WCrB$_8$ (C2/m), (100) plane strained biaxially by -1.5% by PBE => cell volume per atom 7.9 Å³/atom
Ta2WFeB3 (Cmcm) by PBE => lattice parameter a 3.229 Å, lattice parameter b 8.591 Å, lattice parameter c 11.02 Å
Ca2GeO4 (P63mc) by MACE-MPA-0 (machine-learned potential) => cell volume per atom 15.3 Å³/atom; vs experiment: Ca2GeO4 (Pnma): volume = 14.46 Å³/atom (295 K, diffraction)
Sn$_6$Ge$_5$Si (Cm) by PBE => formation energy from the elements 0.06 eV atom⁻¹